Calculated properties

Crystal  Space group  Theory  Remark  Result  experiment
Cs2KAs  F-43m  r2SCAN  -  V/N 40 Å^3/atom  -
ScFe2Ir4Zn  P4/mmm  r2SCAN  -  calculated energy gap 0.0 eV  -
YB4  P4/mbm  r2SCAN  -  bulk modulus 184 GPa  bulk modulus = 185 GPa (powder, high-pressure X-ray diffraction)
SrLa  P-3  r2SCAN  the magnetic order is undecided  max. atomic moment 0.13 μ_B; magnetisation μ0M 0.03 T; absolute value of the spin polarization at EF 30 %  -